Simulation summary

[HSE06] TaNb2V2Mo (Cmmm, no. 65): calculated band gap = 0.00 eV
[optB86b-vdW] Y2CuZn (P4/mmm, no. 123): volume = 21.3 Å³/atom
[PET-OMat-S (machine-learned potential)] BaAu2BAs (I4mm): lowest optical phonon at the zone centre (negative if imaginary) = 27.87 cm⁻¹
[r2SCAN+rVV10] NaLi2AgSr2S4 (Cm, no. 8) (remark: doubtful: it includes the strain energy of another functional's geometry): formation energy = -1.66 eV/atom
[GFN1-xTB (tight binding)] hcp ruthenium (P63/mmc, no. 194) (remark: without LO-TO splitting): highest zone-center phonon = 196 cm-1
[HISS] Rh2FeSb (I4/mmm, no. 139): calculated band gap = 0.00 eV
[PBEsol] A15 Ta3Sb: formation energy = -0.15 eV/atom
[PET-OMat-S+D3(BJ) (machine-learned potential)] MgCdGe2P4 (I-4, no. 82): formation energy = -0.19 eV/atom
[rSCAN] CaLiIn5 (P4/mmm, no. 123), with the lattice vectors of CaZnIn5: calculated band gap = 0.00 eV
[r²SCAN] BaAl2Se2Te2 (Cccm), +1% uniaxial strain along [100]: calculated band gap = 2.50 eV
[PET-OMAD-S (machine-learned potential)] LaLu3S4TeSe (P1, no. 1): formation energy = -1.75 eV/atom
[PBEsol] Cs4In4PoTe3 (I4mm): formation energy = -0.53 eV/atom
[BEEF-vdW] ScAl2N3 (I-4m2, no. 119): electron effective mass = 0.50 m_e
[PBEsol] SrAuSb (P-6m2, no. 187): elastic constant C33 = 58.78 GPa, elastic constant C44 = 23.69 GPa, Poisson's ratio (Hill average) = 0.271, longitudinal speed of sound in a polycrystal = 3.360 km/s, transverse speed of sound in a polycrystal = 1.883 km/s, elastic Debye temperature = 207.1 K
[r2SCAN+SOC] strontium scandate (Ama2, no. 40), biaxially strained by +1% in the (010) plane: volume = 17.2 Å³/atom
[HSE06] Nb4B2SnTe (P-6m2), +1.2% uniaxial strain along [11-20]: volume = 16.4 Å³/atom
[BEEF-vdW] HfZrSi (P63/mmc, no. 194): volume = 18.7 Å³/atom
[TASK] Sc3ZnS (Pm-3m, no. 221): calculated band gap = 0.00 eV
[PET-MAD-S 1.6 (machine-learned potential)] Rb2AsF5 (I4mm, no. 107): bulk modulus = 21 GPa
[r²SCAN] Sr2Ca4TeSe5 (C2, no. 5): density = 4.127 g/cm³, mean distance to the nearest neighbour = 3.009 Å, lattice constant a = 7.511 Å, lattice constant b = 13.00 Å, lattice constant c = 7.506 Å, β of the conventional cell = 109.6 °
[GFN1-xTB (tight binding)] Pb6SSe5 (C2/m, no. 12), +1% (100) biaxial strain, out-of-plane dimension fixed: energy relative to the unstrained cell = 3.203 meV/atom, mean in-plane stress, positive in tension = 1.977 GPa
[AM05] LuScNb2O8 (Cm, no. 8): electron effective mass = 1.06 m_e
[HSE06] Cs3TlF4 (R3m, no. 160), biaxially strained by +1% in the (0001) plane: volume = 27.7 Å³/atom
[PBEsol on HSE06 bands + SOC] 2H-WSe2 (P63/mmc): electron mobility at 300 K (mean over directions) = 194.7 cm²/(V s), electron mobility at 300 K (in the basal plane) = 193.9 cm²/(V s), electron mobility at 300 K (along c) = 196.2 cm²/(V s), hole mobility at 300 K (mean over directions) = 399.3 cm²/(V s), hole mobility at 300 K (in the basal plane) = 454.4 cm²/(V s), hole mobility at 300 K (along c) = 289.0 cm²/(V s) [measured: electron mobility 100 cm²/(V s), electron mobility 100 cm²/(V s) (2H, in the basal plane, Hall mobility, n-type), hole mobility 80 cm²/(V s), hole mobility 178 cm²/(V s) (4.3e+16 carriers per cm³, in the basal plane, 295 K, Hall mobility, van der Pauw Hall effect), hole mobility 200 cm²/(V s) (single crystal, 1e+17 carriers per cm³, p-type, as-grown)]
[PBEsol] Ti4N (Pm-3m, no. 221): formation energy = -0.83 eV/atom
[PBEsol] BaAlGaB2O7 (R3, no. 146) (remark: without LO-TO splitting): highest zone-center phonon = 1280 cm-1
[r²SCAN] CsTlIn2Br4 (P2/m) (remark: without LO-TO splitting): highest zone-center phonon = 98 cm-1
[r²SCAN] Mg5S4Te (I-4m2), -1% biaxial strain in the (001) plane: volume = 24.5 Å³/atom
[r²SCAN] CdAl4As4S (R3m, no. 160), +1.5% (0001) biaxial strain, out-of-plane dimension fixed: mean distance to the nearest neighbour = 2.452 Å, shortest distance from Cd to its first shell of neighbours = 2.600 Å, longest distance from Cd to its first shell of neighbours = 2.602 Å
[HSE06] LaScGa2 (P4/mmm, no. 123), +1% uniaxial deformation along [001]: volume = 22.7 Å³/atom
[PBEsol] WPtAg (P4/nmm, no. 129), biaxially strained by -1.2% in the (001) plane: volume = 15.5 Å³/atom
[PBEsol] LiBa4AuC2O10 (I-42m, no. 121): lowest optical phonon at the zone centre (negative if imaginary) = 50.04 cm⁻¹, mean electronic relative permittivity = 3.821, long-wavelength refractive index (mean over directions) = 1.955, birefringence (extraordinary less ordinary index) = -0.043